DFT results

crystal  symmetry  case  method  remark  result  measured
ordered CuGa0.5Al0.5O2  Pc, monoclinic  -  PBEsol  -  heat of formation -1.59 eV/atom  -
LuSnPBr  R3m  -  rVV10  -  density of states N(E) averaged over approximately EF ± 0.2 eV 0.605 states/eV per atom; Fermi-surface average of vF 2.392 10⁵ m/s  -
MgZn4CdS6  C2, monoclinic  -  PBE+D3  doubtful: it includes the strain energy of another functional's geometry  heat of formation -0.95 eV/atom  -
ordered W0.5Mo0.5S0.5Te1.5  P3m1, trigonal  -2.4% (0001) biaxial strain  HSE06  -  calculated lowest direct band-gap energy E_dir 1.065 eV  -
NiAgCu2  I-4m2, tetragonal  -1.2% [110] uniaxial strain  EAM (force field)  -  strain energy 0.415 meV per atom; axial stress under uniaxial loading (tensile positive) -0.887 GPa  -
NbZr3O8  P-4m2  -1% biaxial strain in the (001) plane  PBEsol  doubtful  density of states N(E) averaged over approximately EF ± 0.4 eV 0.259 states/eV per atom; strain energy 4.267 meV per atom  -
CuBiBr4  R-3m, rhombohedral  -  PBE  doubtful  electron effective mass m* 0.51 mₑ  -
WSiC2  Cm  -0.5% uniaxial strain along [100]  PBEsol  doubtful: the average over energy may be far from the value at the Fermi level itself, and can even change the other way  density of states N(E) averaged over approximately EF ± 0.4 eV 0.347 states/eV per atom  -
ScPbPCl2  P-6m2, hexagonal  -  LDA  -  calculated Eg 0.75 eV  -
AlScTa2O8  P2  at 12 GPa  PBE0  -  calculated lowest direct band-gap energy E_dir 6.395 eV  -
Mn3Pt2Si  I-42d, tetragonal  -  PBE  -  average volume per atom 15.2 A^3/atom  -
ZrTi3Si4  Pm  -  PET-MAD-S 1.6 (machine-learned potential)  without LO-TO splitting  highest-frequency Γ mode without LO–TO splitting 436 cm^-1  -
Ag2MnSiO4  P-3m1  +1.5% biaxial strain in the (0001) plane  PBE+D3(BJ)  -  density of states N(E) averaged over approximately EF ± 0.2 eV 0.218 states/eV per atom; spin polarisation in the vicinity of the Fermi level -62.19 %; largest local spin magnetic moment μ_spin 2.583 μB; strain energy 6.080 meV per atom; ⟨σ∥⟩ (tension positive) 5.172 GPa  -
YAgGe  P-62m, hexagonal  -  r2SCAN  doubtful: the k-mesh, or the interpolation on it, may be too coarse  density of states N(E) averaged over approximately EF ± 0.2 eV 0.100 states/eV per atom  -
WO3  Pm-3m  +1.5% biaxial strain in the (110) plane, other dimensions held  PBE  doubtful  electron effective mass m* 0.24 mₑ  unstrained WO3 (P21/c): electron mass = 0.9 m_e (298 K, approximate value)
ordered Ta0.2Nb0.8N  P-6m2, hexagonal  +2.4% (11-20) biaxial strain  MACE-MPA-0 (machine-learned potential)  -  strain energy 28.41 meV per atom; ⟨σ∥⟩ (tension positive) 16.78 GPa  -
ordered Mg0.75Cd0.25F2  Cmmm, orthorhombic  +4.5% [100] uniaxial strain  PBEsol  doubtful  harmonic average of the effective mass of holes over crystal directions 1.590 mₑ  -
PbSi3C3Sn  P3m1, trigonal  +3% shear deformation between [1-100] and [0001]  rVV10  -  average nearest-neighbor distance 2.081 Å; smallest first-neighbour distance of carbon 1.914 Å; d_max from C to its first coordination shell 1.934 Å  -
IrNi2Cu  I4/mmm  -  PBE  doubtful  magnetic moment 0.23 μB per atom  -
MoCoP2  P-3m1, trigonal  -  LDA  -  density of states N(E) averaged over approximately EF ± 0.2 eV 0.555 states/eV per atom; Fermi-surface average of vF 3.900 10⁵ m/s  -
W3GeSi5  Imm2  +2.25% shear strain between [100] and [001]  PBE  -  density of states N(E) averaged over approximately EF ± 0.2 eV 0.117 states/eV per atom; strain energy 4.225 meV per atom; shear stress τ 4.282 GPa  -
Ge3HfF10  Pmmm, orthorhombic  -  BLYP  -  harmonic average of the effective mass of holes over crystal directions 1.805 mₑ  -
ordered W0.5Mo0.5Se2  -  nanosheet  PBE  -  electron affinity χ 3.75 eV  -
orthorhombic barium orthosilicate  Pnma, orthorhombic  +0.75% (010) biaxial strain  PET-OMAD-S (machine-learned potential)  -  average volume per atom 15.9 A^3/atom  unstrained Ba2SiO4 (Pnma): volume = 15.84 Å³/atom (diffraction)